NbPtAu (space group Cmcm) by r2SCAN => field gradient Vzz (Nb) 1.10 ×10²¹ V/m², quadrupole coupling size (Nb) 8.53 MHz, highest NQR line (Nb) 1.34 MHz, field gradient Vzz (Pt) 7.44 ×10²¹ V/m², field gradient's asymmetry (Pt) 0.10
calcite-type InBO3 (space group R-3c), interstitial B, in the growth that favours it most by r2SCAN with HSE06 band edges (remark: further charges may be stable) => formation energy with Fermi level at valence band top (charge +3) -4.50 eV, formation energy with Fermi level at valence band top (charge +2) -1.72 eV, formation energy with Fermi level at valence band top (charge +1) 0.65 eV, formation energy with Fermi level at valence band top (charge -1) 10.36 eV
Sr2MnAsO6 (space group I4/m) by r2SCAN with spin–orbit coupling => orbital moments (spins along a, Mn) -0.004 μB
Zr2TiAl3 (space group P63/mmc) by r2SCAN with spin–orbit coupling => orbital moments (spins along c, Ti) -0.018 μB, orbital moments (spins along a, Ti) -0.020 μB
Li5VO4 (space group P-1) by r2SCAN with spin–orbit coupling => magnetic anisotropy constant 0.072 MJ/m³, magnetic anisotropy energy 0.037 meV per magnetic atom
YbMgNi4 (space group F-43m) by r2SCAN => net magnetic moment 0.3 μB per atom
Cr3C (space group Cmcm) by r2SCAN with spin–orbit coupling => magnetic anisotropy constant 0.53 MJ/m³, magnetic anisotropy energy 0.045 meV per magnetic atom
rhombohedral germanium(II) telluride by r2SCANh, Reuss's bound, as under hydrostatic pressure => bulk modulus 27 GPa [lab value: bulk modulus 35 GPa (synchrotron powder XRD in a diamond anvil cell)]
La6CP2 (space group P21/c) by r2SCAN+rVV10 => resistivity times mean free path along worst axis 83.3 ×10⁻¹⁶ Ω m²
In0.6875Ga0.3125As0.25Sb0.75/InAs0.625Sb0.375 on In0.1875Al0.8125Sb(001) by HSE06 with spin–orbit coupling (remark: a layer has next to no gap) => electron barrier from the first layer into the second -0.311 eV, calculated first layer's gap 0.113 eV, calculated second layer's gap 0.014 eV
La2Sc2Si2N (space group I4/mmm) by r2SCAN => energy above hull 0.0 meV/atom, cohesive energy 5.51 eV/atom, states at Fermi level 0.30 per eV per atom, unenhanced Sommerfeld coefficient 4.97 mJ/(mol K²)
YbHfIr2 (space group P4/mmm) by r2SCAN => field gradient Vzz (Hf) -2.74 ×10²¹ V/m², quadrupole coupling size (Hf) 223 MHz, highest NQR line (Hf) 47.8 MHz, field gradient Vzz (Ir) 5.23 ×10²¹ V/m², field gradient's asymmetry (Ir) 0.00
KPbFeOF6 (space group P21/m) by r2SCAN+U shifted to the HSE06 gap => refractive index at 589 nm (along b) 1.58, refractive index at 589 nm (at 55° from a) 1.58, refractive index at 589 nm (at 33° from c) 1.63
ordered inverse spinel magnesium orthostannate (space group P4122), holes by r2SCAN with spin–orbit coupling => highest power factor over relaxation time (600 K) 21 ×10¹⁰ W/(m K² s), highest power factor over relaxation time (900 K) 23 ×10¹⁰ W/(m K² s)
V3AuN (space group Cmmm) by r2SCAN with spin–orbit coupling => magnetic anisotropy constant 0.27 MJ/m³, magnetic anisotropy energy 0.036 meV per magnetic atom
Mg8IrAg2 (space group Immm), Mössbauer signal from 193Ir nuclei by r2SCAN => quadrupole splitting (Ir) 1.58 mm/s, field gradient Vzz (Ir) 9.12 ×10²¹ V/m², field gradient's asymmetry (Ir) 0.90
Sr3HgIn (space group Cmcm) by r2SCAN => field gradient Vzz (Hg) -1.86 ×10²¹ V/m², field gradient's asymmetry (Hg) 0.06, quadrupole coupling size (Hg) 17.4 MHz, highest NQR line (Hg) 8.71 MHz
PaRuPt2 (space group P4/mmm) by r2SCAN => field gradient Vzz (Pt) -13.7 ×10²¹ V/m², field gradient's asymmetry (Pt) 0.25
Sr4PtZn3 (space group Pmm2) by r2SCAN => field gradient Vzz (Pt) 14.1 ×10²¹ V/m², field gradient's asymmetry (Pt) 0.94
Bi2OS2(001) [P4/nmm] grown on Cu3NbSe4(100) [P-43m] by r2SCAN+rVV10 => work of separation 0.50 J/m², interface dipole -0.85 eV
Na2PtO3 (space group Fddd) by r2SCAN with spin–orbit coupling => undoped Seebeck coefficient (900 K) -640 μV/K
Fe7ZnAl4 (space group P-3m1) by r2SCAN => resistivity times mean free path along worst axis 13.8 ×10⁻¹⁶ Ω m², spin polarisation of current 87 %
LiAuBr4 (space group P21/c), Mössbauer signal from 197Au nuclei by r2SCAN+rVV10 => quadrupole splitting (Au) -0.35 mm/s, field gradient Vzz (Au) -3.07 ×10²¹ V/m², field gradient's asymmetry (Au) 0.62
PdAg6Au2 (space group C2/m), Mössbauer signal from 197Au nuclei by r2SCAN => quadrupole splitting (Au) 0.33 mm/s, field gradient Vzz (Au) 3.08 ×10²¹ V/m², field gradient's asymmetry (Au) 0.29